Calculated properties

formula; symmetry; system; theory; remark; calculated band gap [eV]; experiment
Ge3SiO8; C2, no. 5; -1.6% isotropic strain within the (010) plane; HSE06@PBE; -; 5.50; -
ZnMnSSe; R3m, no. 160; -; LDA; not the ground state; 0.00; -
CrBi2S2Te2; -; sheet, biaxial in-plane strain ε = +3%; PBE; -; 0.00; -
MoN; P63/mmc; -3% biaxial strain in the (0001) plane; LDA; -; 0.00; unstrained MoN (P63mc): band gap 0 eV (a metal, no gap)
HfZr3CN3; P3m1, no. 156; strained +2.25% in shear between [1-100] and [0001]; WC; -; 0.00; -
yttrium orthoniobate; P21, no. 4; biaxially strained by -2.4% in the (100) plane, cell otherwise fixed; HSE06@PBE; -; 4.42; unstrained YNbO4 (monoclinic fergusonite, C2/c): band gap 4.55 eV (powder, UV-vis diffuse reflectance)
CaMn2As2; P-3m1, no. 164; +2% isotropic strain within the (0001) plane; rSCAN; -; 0.36; -
cubic sodium metaniobate; -; -; GW (G0W0@PBE); -; 2.64; band gap 3.29 eV (cubic perovskite)
ZrTaSi2; P21/m; -2.4% uniaxial strain along [001]; PBE; -; 0.00; -
AgAl3; Cmmm, no. 65; -; AM05; -; 0.00; -
magnesium monosulfide; P63mc, no. 186; +3% isotropic strain within the (0001) plane; HSE06@PBE; -; 4.07; -
KBiHf2O6; P4/mmm; -; PBE; -; 2.08; -